Computed values

Calculations on WCaBa2S6 (No. 87) with HSE06@PBE yield a calculated band gap of 1.2 eV. With GGA-PBE, we obtain for Li3SrAlTe4 (P-43m) (+1% biaxial strain in the (001) plane) a calculated band gap of 1.4 eV. With GGA-PBE, we obtain for Cd2BaP2 (No. 164) ((0001) in-plane biaxial strain of -1.6%) a calculated band gap of 0.8 eV. Experimentally, unstrained Cd2BaP2 (P-3m1) has a band gap of 1.46 eV (powder, photoluminescence). Calculations on Sn2CdMgO6 (No. 146) with GGA-PBEsol yield a calculated band gap of 1.5 eV. Calculations on wurtzite ZnS (P63mc) (-1% biaxial strain in the (0001) plane) with GW (G₀W₀@PBE) yield a calculated band gap of 3.2 eV. Experiment gives unstrained ZnS (2H, P63mc) a band gap of 3.91 eV (2 K, gap at Gamma). With r²SCAN, we obtain for delta-HAlO2 (No. 31) a calculated band gap of 6.9 eV. Calculations on Cr4AlCuS8 (No. 216) with TASK yield a calculated band gap of 1.1 eV. With PBE+D3(BJ), we obtain for AlP5N6 (No. 187) a calculated band gap of 0.0 eV. With GGA-PBE, we obtain for TaBiBa2O6 (No. 12) ((001) in-plane biaxial strain of +1%) a calculated band gap of 2.5 eV. Experiment gives TaBiBa2O6 (R-3) a band gap of 3.2 eV (film, 40 nm, optical absorption). With HSE, we obtain for Cd4SSe3 (P4/mmm) a calculated band gap of 0.4 eV. Calculations on ZrSi5C6 (No. 156) with HSE06@PBE yield a calculated band gap of 1.5 eV. Calculations on Co4HfSc (No. 216) with revPBE yield a calculated band gap of 0.0 eV.